PBEsol gives Hf3Ge2 [P4/mbm] an electronic DOS in a window of about ±0.4 eV centered on the Fermi energy of 0.625 states/eV per atom.
r²SCAN predicts that Pb3Se2Te [Immm] has a lattice parameter a of 4.448 Å, a lattice constant b of 6.321 Å and a cell parameter along the c axis of 13.35 Å.
PBEsol gives the (110) facet of CoCuAl [F-43m] (9.7 Å film) an electronic DOS in a window of about ±0.2 eV centered on the Fermi energy of 0.840 states/eV per atom and a largest on-site spin moment of 1.030 Bohr magnetons.
Experiment gives bulk GaSe (P63/mmc) a smallest direct gap of 1.97 eV (powder, diffuse reflectance). r²SCAN gives a sheet of beta-GaSe [P63/mmc] (1 layer) a calculated minimum vertical band gap of 2.651 eV.
PET-MAD-S 1.6 (machine-learned potential) gives AuCuSn2 [P-3m1] a lowest optical phonon frequency at Γ (imaginary shown as negative) of 69.99 cm⁻¹.
PET-MAD-S 1.6 (machine-learned potential) gives Sb substituting for Mo in TaMoS2Te2 [P-6m2] (1 in 4) (remark: doubtful: it includes the strain energy of another functional's geometry) a substitution energy of 3.77 eV.
GLLB-SC gives a 2D form of Ti2N2FBr [Pmm2] (1 layer) a calculated minimum vertical band gap of 1.690 eV.
PBEsol gives the (11-20) facet of HfMoN2 [P-6m2] (8.9 Å film) a surface formation energy of 1.69 J m⁻².
PBEsol predicts that the (11-20) facet of RuIr [P-6m2] (4.1 Å film) has a ⟨dNN⟩ of 2.474 Å, an extent of the slab's atomic coordinates along the surface normal of 2.483 Å and a shortest interatomic distance d_min of 2.449 Å.
PBE gives ordered Hf0.75Zr0.25O2 [I-42m] an average volume per atom of 11.4 Å^3/atom.
PBE predicts that Ti2SiO6 [C2] has a largest normal-mode wavenumber at the simulation cell's Brillouin-zone center of 1025 cm⁻¹ and a formation energy referenced to the P3121 phases of SiO2 and TiO2 of 2.544 meV atom⁻¹.
PBEsol predicts that the (11-20) facet of ordered Ga0.75Al0.25Sb [P3m1] (8.6 Å film) has a ⟨dNN⟩ of 2.628 Å, an extent of the slab's atomic coordinates along the surface normal of 7.080 Å and a shortest interatomic distance d_min of 2.608 Å.